cubic CuMn2S4 (Fd-3m) | r2SCAN meta-GGA | computed bandgap energy 0.0 eV
monoclinic KSbO2 (C2/c) | HSE06 hybrid DFT | computed bandgap energy 2.9 eV
Li3Mn6As5 (Imm2) | r2SCAN meta-GGA | maximum magnetic moment on an individual atom 3.99 μB | magnetisation μ_0M 0.01 T | absolute spin polarisation at the Fermi level 17 % | energy gain of the FM state over the most stable alternative spin configuration -354 meV per magnetic atom
hexagonal BaMg4SiAs2 (P63/mmc) | r2SCAN+rVV10 | volume 25 Å³/atom
tetragonal Sr4Bi2O (I4/mmm) | DFT (PBE) | formation enthalpy -1.5 eV atom⁻¹
KCu2O2 (Cmcm) | HSE06 hybrid DFT | computed minimum vertical gap between the valence and conduction bands 2.72 eV | density ρ 4.53 g/cm³
monoclinic NiMnF4 (P2/c) | r2SCAN+U | volume 12 Å³/atom
cubic Rb2CaMgF6 (Fm-3m) | r2SCAN meta-GGA | density ρ 3.80 g/cm³ | decomposition energy (negative if stable) -14 meV per atom | cohesion energy 4.70 eV atom⁻¹
rhombohedral Cu6NiS7 (R3) | r2SCAN meta-GGA | density ρ 4.61 g/cm³ | decomposition energy (negative if stable) 17 meV per atom | cohesion energy 3.78 eV atom⁻¹ | electronic DOS g(E_F) 0.73 per eV per atom
NbI5 (I4) | r2SCAN+rVV10 | volume 42 Å³/atom [experimental value: NbI5 (P-1): volume 37.95 Å³/atom (diffraction)]
hexagonal Lu4Ag3F15 (P-6) | HSE06 hybrid DFT | volume 13 Å³/atom
tetragonal In2SnTe4 (I-4) | r2SCAN+rVV10 | magnetization M 0.0 μB per atom
PaOF3 (C2/m) | HSE06 hybrid DFT | computed minimum vertical gap between the valence and conduction bands 5.21 eV
monoclinic SmMnCoSiC (C2/m), double counting: fixed, kelvin: 600 | PBEsol+DMFT at 600 K with a fixed double counting, paramagnetic (remark: 4f levels left out; 4f moments left out) | computed paramagnetic-phase band gap from dynamical mean-field theory 0.0 eV | m*/m_band (DMFT) 3.0 | DMFT Sommerfeld coefficient per mole of formula units 41.4 mJ/(mol K²) | long-lived local magnetic moment (DMFT) 1.6 μB | instantaneous local moment (DFT+DMFT) 2.47 μB
KNO (P21/c) | DFT (PBEsol) | PBEsol share of the thermal expansion from γ > 0 modes offset by γ < 0 modes at 300 K 0.0 %
monoclinic LiScGe2O6 (C2/c) | r2SCAN meta-GGA | computed bandgap energy 4.6 eV
akatoreite (Mn9Al2Si8O24(OH)8) | r2SCAN+U+rVV10 | computed minimum vertical gap between the valence and conduction bands 3.25 eV
orthorhombic Cs3Ni2F7 (Cmmm) | r2SCAN+U | formation enthalpy -2.6 eV atom⁻¹
trigonal Cd2Ti4N3 (P-3m1) | r2SCAN meta-GGA | density ρ 6.64 g/cm³ | cohesion energy 5.28 eV atom⁻¹ | electronic DOS g(E_F) 0.551 per eV per atom
tetragonal SrCoO2 (I-42d) | r2SCAN+U+rVV10 | maximum magnetic moment on an individual atom 2.46 μB | magnetisation μ_0M 0.00 T | energy gain of the FM state over the most stable alternative spin configuration -13 meV per magnetic atom
orthorhombic Rb2Ag2SnSe4 (Ibam) | r2SCAN+rVV10 | density ρ 5.26 g/cm³ | cohesion energy 3.24 eV atom⁻¹
cubic KBa4Nb3O12 (Im-3m), nonmagnetic calculation | r2SCAN meta-GGA | computed bandgap energy 2.9 eV
trigonal BaFe2O4 (P-31m) | r2SCAN+U | density ρ 4.68 g/cm³ | decomposition energy (negative if stable) 7 meV per atom [experimental value: BaFe2O4 (hexagonal, P63/mmc): density 4.78 g/cm³ (298 K, X-ray)]
orthorhombic VW2GaB4 (Pmmm) | r2SCAN meta-GGA | formation enthalpy -0.3 eV atom⁻¹